{"compound": "CdSnGe2O7", "space_group": "C2", "method": "MACE-MPA-0+D3(BJ) (machine-learned potential)", "remark": "without LO-TO splitting", "highest zone-center phonon frequency [cm-1]": 844}
{"compound": "trigonal In6P5As", "space_group": "#156", "method": "PET-OMat-S (machine-learned potential)", "remark": "without LO-TO splitting", "highest zone-center phonon frequency [cm-1]": 315}
{"compound": "corundum-type indium(III) oxide", "method": "PBEsol", "remark": "without LO-TO splitting", "highest zone-center phonon frequency [cm-1]": 589, "observed": "highest zone-centre phonon 590 cm⁻¹ (the highest Raman-active mode, of Eg symmetry, at room temperature, by Raman scattering, on a powder)"}
{"compound": "cubic ZrO2", "space_group": "Fm-3m", "method": "PBE", "remark": "without LO-TO splitting", "highest zone-center phonon frequency [cm-1]": 555, "observed": "ZrO2 (monoclinic, P21/c): highest zone-centre phonon 753 cm⁻¹ (powder, Raman spectroscopy)"}